DFT results

## rutile GeO2 in P42/mnm
hybrid DFT (HSE06) results
B<sub>0</sub>: 254 GPa
expt.: bulk modulus = 247 GPa (powder, diamond-anvil X-ray diffraction)

## rock-salt KI, structure from r2SCAN with the rVV10 vdW correction
AFQMC, under hydrostatic pressure results
remark: in a supercell of 8 atoms, carried to the infinite crystal by the RPA
B<sub>0</sub>: 14 GPa
expt.: bulk modulus = 11.9 GPa

## orthorhombic LaGaO3 in Pnma
PBE0 results
B<sub>0</sub>: 179 GPa
expt.: bulk modulus = 172 GPa (isothermal equation of state from diffraction to 2.2 GPa)

## VCeO<sub>4</sub> in I4<sub>1</sub>/amd, tetragonal
r2SCAN+rVV10 results
B<sub>0</sub>: 112 GPa
expt.: bulk modulus = 125 GPa (zircon, powder, 300 K, high-pressure synchrotron XRD)

## θ-CuAl2 in I4/mcm
OFR2 results
B<sub>0</sub>: 110 GPa
expt.: bulk modulus = 117 GPa (powder, equation of state fit)

## rock-salt NbC in Fm-3m, cubic
DFT (PBEsol) results
B<sub>0</sub>: 322 GPa
expt.: bulk modulus = 296 GPa

## wurtzite ZnO
r2SCANh results
B<sub>0</sub>: 154 GPa
expt.: bulk modulus = 141.4 GPa

## rock-salt EuTe in Fm-3m, cubic
HSE06+D3 results
B<sub>0</sub>: 40 GPa
expt.: bulk modulus = 40 GPa (298 K)